Hg1 Rb2 Se2 (space group I4/mmm), constrained to the K2HgSe2 lattice
functional: GW (G₀W₀@PBE)
computed Eg^dir: 3.337 eV

PtS2 (space group Fd-3m)
functional: PBEsol
computed Eg^dir: 1.325 eV

Cd4 Mg1 S4 Se1 (space group R3m)
functional: r2SCAN+SOC
computed Eg^dir: 1.246 eV

In2 La2 O2 S1 Se3 (space group Pmc2_1)
functional: TASK
computed Eg^dir: 2.114 eV

Cd1 Mg1 O3 Zn1 (space group P3m1), external pressure of 5 GPa
functional: mBJ
computed Eg^dir: 2.228 eV

Cd1 S5 Zn4 (space group R3m)
functional: RS-DDH
computed Eg^dir: 2.943 eV
measured: Cd1 S5 Zn4 (alloy, F-43m): band gap 3.25 eV (film, 190 nm, optical absorption)

zirconium disulfide (ZrS2) (space group R-3m), +1.5% equibiaxial strain in (0001)
functional: GW (G₀W₀@r2SCAN)
computed Eg^dir: 2.559 eV

Bi2 Mg2 Sr1 (space group I4/mmm)
functional: HSE06
computed Eg^dir: 0.527 eV

O5 Se1 Sr1 Zn1 (space group C2/c), constrained to the SrZnTeO5 lattice
functional: HSE06
computed Eg^dir: 1.983 eV

Ge1 N8 Sc6 Zn1 (space group P-42m)
functional: Hartree-Fock
computed Eg^dir: 9.957 eV

Be1 F1 H1 (space group I2_12_12_1)
functional: PBEsol
computed Eg^dir: 6.122 eV

wurtsalt ZnZrN2, -1.5% equibiaxial strain in (0001)
functional: HSE06
computed Eg^dir: 3.761 eV

GaAl2As2Sb (space group I-4m2), +2.25% uniaxial strain along [100]
functional: evGW@r2SCAN
computed Eg^dir: 1.895 eV

Cd1 Mg1 O2 (space group R-3m), +1.6% equibiaxial strain in (0001)
functional: HSE06
computed Eg^dir: 3.326 eV

Al1 B4 N5 (space group I-4m2), +2% strain along the [110] axis, no transverse cell relaxation
functional: LAK
computed Eg^dir: 4.628 eV

Ga1 Ir1 Mg1 Ti1 (space group F-43m)
functional: HSE03
computed Eg^dir: 1.591 eV

magnesium telluride (MgTe) (space group P4_2/mnm), external pressure of 1 GPa
functional: evGW@r2SCAN
computed Eg^dir: 4.506 eV
measured: MgTe (F-43m) at ambient pressure: band gap 3.67 eV (2 K)

aluminum antimonide (AlSb) (space group F-43m), +1.5% equibiaxial strain in (110)
functional: DD-PBE0
computed Eg^dir: 1.699 eV
measured: unstrained AlSb (zincblende, F-43m): smallest direct gap 2.3 eV (0 K, at zone centre)

α-magnesium sulfate
functional: r2SCANh
computed Eg^dir: 7.704 eV

Ag2 Hg1 Sn1 Te4 (space group I-42m)
functional: r2SCAN50
computed Eg^dir: 2.510 eV

Bi2 Cd1 N8 P2 Zn3 (space group P1)
functional: r2SCAN+SOC
computed Eg^dir: 1.386 eV

Br5 I1 K2 Zr1 (space group I4mm)
functional: HSE06
computed Eg^dir: 3.467 eV

In1 N2 Sc1 (space group P-4m2), +1.5% strain along the [001] axis, no transverse cell relaxation
functional: r2SCAN
computed Eg^dir: 2.188 eV

Al5 As2 P2 Sb1 (space group R3m), external pressure of 6 GPa
functional: r2SCAN+SOC
computed Eg^dir: 1.215 eV

Ag2CdGeSeTe3 (space group Cm), -1% uniaxial strain along [100]
functional: Hartree-Fock
computed Eg^dir: 6.156 eV

Br4 Cs1 Ge1 Rb1 (space group I4mm)
functional: LDA (VWN)
computed Eg^dir: 1.206 eV

zinc-blende beryllium selenide (space group F-43m)
functional: PBEsol+D3(BJ)
computed Eg^dir: 4.202 eV
measured: smallest direct gap 5.5 eV (zincblende, direct gap at zone centre)

Al2 Ga1 P3 (space group P3m1), [0001] axis strained uniaxially by +3%
functional: PBEsol
computed Eg^dir: 1.985 eV

Ag2 Cl6 In1 Na1 (space group R3)
functional: evGW0@r2SCAN
computed Eg^dir: 4.349 eV

MgCdSe2 (space group P21/m)
functional: GW (G₀W₀@r2SCAN)
computed Eg^dir: 2.107 eV

As1 P3 Se2 Te4 (space group Cm)
functional: r2SCAN+D4+SOC
computed Eg^dir: 0.559 eV

rock-salt tin telluride (space group Fm-3m)
functional: LDA+SOC
computed Eg^dir: 0.232 eV
measured: band gap 0.2 eV